Simulation summary

YPt2Ni [P4/mmm, tetragonal] / GGA-PBEsol / V/N 15.8 Å3/atom
Ti2W3O12 [Pbcn] / GGA-PBEsol / polycrystalline longitudinal elastic wave velocity vl 4.695 km s⁻¹ / speed of sound (shear waves, polycrystal) 2.529 km s⁻¹ / θD^el 325.3 K
Pb3SeTe2 [I4/mmm, tetragonal] / HSE / theoretical electronic band gap 0.74 eV
beta-GaSe [P6_3/mmc, hexagonal], +1% uniaxial deformation along [0001] / rev-vdW-DF2 / V/N 25.2 Å3/atom [expt.: unstrained GaSe (P63/mmc): volume 24.24 Å³/atom (diffraction)]
YRhH6 [R-3m, rhombohedral] / MS0 / theoretical electronic band gap 1.80 eV
Rb2AgYF6 [Fm-3m, cubic] / HSE / theoretical electronic band gap 4.81 eV
Na2NiH4 [I4/mmm, tetragonal] / PET-OMat-S (machine-learned potential) / K0 40 GPa
Y4H11F [Cm] / DFT-LDA (remark: doubtful: it includes the strain energy of another functional's geometry) / ΔEf -1.08 eV atom⁻¹
C10H6S2 [P-1, triclinic] / HSE06+D3 / theoretical electronic band gap 3.34 eV
C2H18HgN2O12S2 [P-1, triclinic], 1 GPa / r2SCAN+rVV10+SOC (remark: doubtful) / hole effective mass (harmonic mean over directions) 4.181 m0
La5Y3Sb8 [R-3m, rhombohedral] / HSE / theoretical electronic band gap 0.00 eV
RhPtCuAl6 [P4mm, tetragonal] / MACE-MPA-0 (machine-learned potential) / Voigt–Reuss–Hill shear modulus 49.74 GPa / modulus of elasticity (Hill average) 130.9 GPa / elastic modulus C11 214.8 GPa / elastic modulus C12 44.49 GPa / elastic modulus C13 78.69 GPa / elastic modulus C33 241.3 GPa
Fe3IrSi4 [R3, rhombohedral] / MN15-L / magnetic moment per atom 0.50 μB/atom
Ni2Pd2Au3In2 [P-1, triclinic], P-1 site ordering, fraction of unlike pairs = 57% / GGA-PBEsol / V/N 15.5 Å3/atom
Y4C3 [I-43d, cubic] / HSE / theoretical minimum direct band gap 1.161 eV
Eu2BiSb2 [Immm], at 1 GPa / GGA-PBEsol / V/N 29.1 Å3/atom
Ti2Cu3Ga [Cmmm] / r²SCAN (remark: doubtful; without LO-TO splitting) / ω_max(Γ) 271 cm⁻¹
La2Pd2Au3 [C2/m], -0.75% biaxial strain in the (010) plane / r²SCAN / V/N 21.6 Å3/atom
AlGaSnBi2 [P4_2/mmc, tetragonal] / GGA-PBEsol / ΔEf 0.12 eV atom⁻¹
MgAg2SnTe3Se [Ama2] / GGA-PBEsol / V/N 31.1 Å3/atom
In2Al4PSb5 [Cm, monoclinic], -3.6% (001) biaxial strain / GGA-PBEsol (remark: doubtful: two programs disagree under PBEsol) / E_strained − E_unstrained 28.31 meV/atom
PdO2F2 [P-1], +1.6% biaxial strain in the (100) plane / r2SCAN+D3(BJ) / V/N 12.5 Å3/atom
IrCo4 [C2/m, monoclinic], -2.4% uniaxial deformation along [100] / GGA-PBEsol / unit-cell parameter a 8.121 Å / b-axis lattice constant 2.557 Å / lattice parameter c 6.108 Å / D_calc 12.89 g cm⁻³ / average nearest-neighbour interatomic distance 2.436 Å / distance from cobalt to the closest atom in its first coordination shell 2.424 Å
Al5N4As [R-3m, rhombohedral] / r²SCAN / ΔEf -0.94 eV atom⁻¹